orthorhombic Co3Ni2Ru (space group Amm2, No. 38) was studied in HSE06, where its computed band gap equals 0.0 eV.
tetragonal Cu2HfMnS4 (space group I-42m, No. 121) (biaxial ε_∥ = +1%, (010) plane) was studied in LC-ωPBE, where its largest spin moment on one atom equals 4.483 μB.
double perovskite Ca3O6W (-1.2% uniaxial strain parallel to [100]) was studied in r2SCAN, where its longest distance from W to its first shell of neighbours equals 1.941 Å and its mean transverse strain equals 0.343 %.
Within r2SCAN, Ta2MnPd9 (space group I4/mmm) (+2.4% uniaxial strain along [100], other dimensions held) (remark: not the ground state) is found to have a density of states within about 0.4 eV of the Fermi level of 0.507 states/eV per atom, a spin polarisation near the Fermi level of 7.11 %, a largest spin moment on one atom of 4.453 μB, an energy relative to the unstrained cell of 8.654 meV/atom and a uniaxial stress, positive in tension of 7.254 GPa.
orthorhombic ordered In0.5Al0.5S (space group Pnma, No. 62) was studied in HSE06 (remark: doubtful: it includes the strain energy of another functional's geometry), where its energy relative to the I4/mcm structure equals 115.4 meV/atom.
Within PET-OMat-S (machine-learned potential), monoclinic Ag8Al2P (space group C2/m, No. 12) is found to have a formation energy of 0.0 eV/atom.
Within EAM (force field), rhombohedral Ta5W3 (space group R32, No. 155) is found to have a volume of 17 Å³/atom.
Within HSE06, monoclinic AlO4W (space group C2/m, No. 12) is found to have a computed band gap of 2.4 eV.
hexagonal AlMg2Zn (space group P63/mmc, No. 194) was studied in LDA, where its volume equals 18 Å³/atom.
cubic KO6PbTa2 (space group Fm-3m, No. 225) (+2% uniaxial strain parallel to [110]) was studied in HSE03, where its density of states within about 0.2 eV of the Fermi level equals 0.202 states/eV per atom.
tetragonal ordered Cd0.8Zn0.2Se (space group I-4, No. 82) (biaxial ε_∥ = -3.6%, (001) plane) was studied in r2SCAN, where its mean electron effective mass equals 0.10 m_e.
monoclinic MoSe6Sr3 (space group P21/c, No. 14) was studied in PBEsol, where its formation energy equals -1.1 eV/atom.
tetragonal InTe2Tl (biaxial ε_∥ = -3%, (100) plane) was studied in GW (G₀W₀@PBE), where its computed band gap equals 1.1 eV. In experiments on unstrained InTe2Tl (I4/mcm), the band gap is 0.86 eV (indirect).
Within MS-PBEl, cubic AgInIrMg (space group P-43m, No. 215) (remark: doubtful: it includes the strain energy of another functional's geometry) is found to have an energy relative to the F-43m order of -8.756 meV/atom.
Within PBEsol, trigonal Al6Cu2NiPt (space group P3m1, No. 156) (biaxial ε_∥ = -0.5%, (0001) plane) is found to have a density of states within about 0.2 eV of the Fermi level of 0.196 states/eV per atom, an energy relative to the unstrained cell of 0.709 meV/atom and a mean in-plane stress, positive in tension of -1.438 GPa.
monoclinic Co3FeMnNi2Pt (space group P2/m, No. 10) was studied in PBEsol+SOC, where its density of states within about 0.2 eV of the Fermi level equals 1.129 states/eV per atom, its largest spin moment on one atom equals 2.927 μB and its largest orbital moment on one atom, in size equals 0.070 μB.
orthorhombic GeH4 (space group Cmcm, No. 63) was studied in rev-vdW-DF2, where its computed band gap equals 0.0 eV.
Within HSE06, monoclinic ordered Al2Te1.5Se1.5 (space group Cm, No. 8) is found to have a computed smallest direct gap of 3.126 eV.
Within LDA, orthorhombic N4Ti3 (space group Pnma, No. 62) (remark: doubtful: it includes the strain energy of another functional's geometry) is found to have a formation energy of -2.0 eV/atom.
post-perovskite GeMgO3 (biaxial ε_∥ = -1%, (001) plane) was studied in rigid-ion Morse (force field), where its volume equals 9 Å³/atom. As measured, unstrained GeMgO3 (C2/c) has a volume of 10.88 Å³/atom (293 K, diffraction).
rhombohedral As5BGa3In (space group R3m, No. 160) was studied in PET-OMAD-S (machine-learned potential), where its volume equals 22 Å³/atom.
alpha-ruthenocene (C10H10Ru) was studied in HSE06+D3, where its computed smallest direct gap equals 5.180 eV.
MnNi6Hg (space group P-6m2) was studied in r2SCAN, where its formation energy equals 0.1 eV/atom.
Within PBEsol, hexagonal AlPtV (space group P63/mmc, No. 194) is found to have a formation energy of -0.6 eV/atom.
hexagonal Cd3Ga2Sr (space group P6/mmm, No. 191) was studied in MS2, where its formation energy equals -0.2 eV/atom.
Within MACE-MPA-0 (machine-learned potential), tetragonal ordered BeSn0.5Ge0.5Sb2 (space group I-4, No. 82) is found to have a formation energy of 0.0 eV/atom.
Within PET-OMat-S (machine-learned potential), Fe3C (space group P6322) (-2.25% biaxial strain in the (0001) plane, other dimensions held) is found to have an energy relative to the unstrained cell of 13.08 meV/atom and a mean in-plane stress, positive in tension of -9.198 GPa.
Within r2SCAN, MoSbO5 (space group C2/c) (at 4 GPa) is found to have a density of 5.964 g/cm³, a mean distance to the nearest neighbour of 1.914 Å and a mean distance from the Sb site to its 4 nearest neighbours of 1.975 Å.
Within HSE06, cubic O3SnSr (space group Pm-3m, No. 221) (remark: doubtful) is found to have a hole mass (harmonic mean over directions) of 0.996 m_e.
Within r2SCAN, tetragonal P4Pt4Zr3 (space group I-42m, No. 121) is found to have an elastic Debye temperature of 262.9 K.
Within PBEsol, tetragonal CaPb2S3 (space group I4/mmm, No. 139) (remark: doubtful) is found to have a mean electronic relative permittivity of 12.34 and a long-wavelength refractive index (mean over directions) of 3.513.
Within MS1, PtNi3O6 (space group R3) (remark: not the ground state) is found to have a largest spin moment on one atom of 1.575 μB.